{"compound": "ordered In0.5Al1.5O3", "space_group": "R3, no. 146", "method": "GGA-PBE", "Voigt–Reuss–Hill shear modulus [GPa]": 108.9, "Young's modulus (Voigt–Reuss–Hill average) [GPa]": 276.6, "C11 [GPa]": 385.5, "C12 [GPa]": 150.6}
{"compound": "InGa3Al2P2As4", "space_group": "Pm, no. 6", "method": "PET-MAD-S 1.6 (machine-learned potential)", "Voigt–Reuss–Hill shear modulus [GPa]": 39.67, "Young's modulus (Voigt–Reuss–Hill average) [GPa]": 99.37, "ω_max(Γ) of the simulation cell [cm-1]": 415.3, "E_mix (ref. Ga2AlPAs2 and In2AlPAs2, both Pm) [meV/atom]": -0.423}
{"compound": "ordered Cd0.75Zn0.25Te0.5S0.5", "space_group": "Cmm2, no. 35", "method": "PET-MAD-S 1.6+D3(BJ) (machine-learned potential)", "Voigt–Reuss–Hill shear modulus [GPa]": 17.32, "Young's modulus (Voigt–Reuss–Hill average) [GPa]": 46.76, "ω_max(Γ) of the simulation cell [cm-1]": 266.4, "E_mix (ref. Cd3ZnTe4 and Cd3ZnS4, both P-43m) [meV/atom]": 42.38, "Hill-averaged Poisson ratio": 0.349, "longitudinal sound velocity vl (polycrystalline) [km/s]": 3.729}
{"compound": "beta-SiC", "method": "revPBE", "Voigt–Reuss–Hill shear modulus [GPa]": 188.3, "Young's modulus (Voigt–Reuss–Hill average) [GPa]": 435.7, "C11 [GPa]": 385.2, "C12 [GPa]": 125.0, "C44 [GPa]": 241.2, "Hill-averaged Poisson ratio": 0.157, "measured": "shear modulus = 168 GPa (β, ZnS type), Young's modulus = 450 GPa (polycrystal, CVD, average of commercial grades), C11 = 399 GPa (3C, Brillouin spectroscopy), C12 = 142 GPa (β, single crystal, 298 K), C44 = 236 GPa, Poisson's ratio = 0.21 (beta, polycrystal, 298 K, CVD)"}
{"compound": "Mg2Ag5", "space_group": "C2/m, no. 12", "method": "EAM (force field)", "Voigt–Reuss–Hill shear modulus [GPa]": 18.86, "Young's modulus (Voigt–Reuss–Hill average) [GPa]": 52.50, "Hill-averaged Poisson ratio": 0.392, "longitudinal sound velocity vl (polycrystalline) [km/s]": 3.735, "transverse elastic wave velocity in the polycrystal [km/s]": 1.575, "θD from elastic constants [K]": 201.0}
{"compound": "cubic GeTe", "method": "PET-MAD-S 1.6 (machine-learned potential)", "Voigt–Reuss–Hill shear modulus [GPa]": 37.46, "Young's modulus (Voigt–Reuss–Hill average) [GPa]": 89.64, "C11 [GPa]": 147.1, "C12 [GPa]": 0.29, "C44 [GPa]": 23.03, "measured": "GeTe (R3m): shear modulus = 20 GPa (resonant ultrasound spectroscopy at room temperature); GeTe (rhombohedral, R3m): Young's modulus = 58.5 GPa (ceramic, 300 K, derived from ultrasonic sound velocities)"}
{"compound": "CoCuSi2", "space_group": "Pmn21, no. 31", "method": "MACE-MPA-0 (machine-learned potential)", "Voigt–Reuss–Hill shear modulus [GPa]": 56.98, "Young's modulus (Voigt–Reuss–Hill average) [GPa]": 150.7}
{"compound": "ordered Sn0.25Si0.75C", "space_group": "Cm, no. 8", "method": "PET-MAD-S 1.6 (machine-learned potential)", "Voigt–Reuss–Hill shear modulus [GPa]": 63.89, "Young's modulus (Voigt–Reuss–Hill average) [GPa]": 169.1, "ω_max(Γ) of the simulation cell [cm-1]": 993.6, "Hill-averaged Poisson ratio": 0.323, "longitudinal sound velocity vl (polycrystalline) [km/s]": 7.487, "transverse elastic wave velocity in the polycrystal [km/s]": 3.826}
{"compound": "Sr2ScTaO6", "space_group": "Fm-3m, no. 225", "method": "GGA-PBEsol", "Voigt–Reuss–Hill shear modulus [GPa]": 99.37, "Young's modulus (Voigt–Reuss–Hill average) [GPa]": 248.7, "C11 [GPa]": 337.3, "C12 [GPa]": 81.16, "C44 [GPa]": 83.79, "ω_max(Γ) of the simulation cell [cm-1]": 869.6}
{"compound": "RuPdZnPb", "space_group": "P4mm, no. 99", "method": "MACE-MPA-0 (machine-learned potential)", "Voigt–Reuss–Hill shear modulus [GPa]": 27.14, "Young's modulus (Voigt–Reuss–Hill average) [GPa]": 75.24, "C11 [GPa]": 145.2, "C12 [GPa]": 97.77, "C13 [GPa]": 98.19, "C33 [GPa]": 120.2}
{"compound": "Zn3S2Te", "space_group": "R3, no. 146", "method": "Stillinger-Weber (force field)", "Voigt–Reuss–Hill shear modulus [GPa]": 35.44, "Young's modulus (Voigt–Reuss–Hill average) [GPa]": 94.25, "C11 [GPa]": 156.5, "C12 [GPa]": 80.85, "C13 [GPa]": 58.13, "C33 [GPa]": 131.1}
{"compound": "ordered PbGe0.5Si4.5C6", "space_group": "P3m1, no. 156", "method": "GFN1-xTB (tight binding)", "Voigt–Reuss–Hill shear modulus [GPa]": 116.7, "Young's modulus (Voigt–Reuss–Hill average) [GPa]": 289.5, "ω_max(Γ) of the simulation cell [cm-1]": 734.4, "E_mix (ref. PbSi3C4 and GeSi3C4, both P-43m) [meV/atom]": -7.210, "Hill-averaged Poisson ratio": 0.240, "longitudinal sound velocity vl (polycrystalline) [km/s]": 8.219}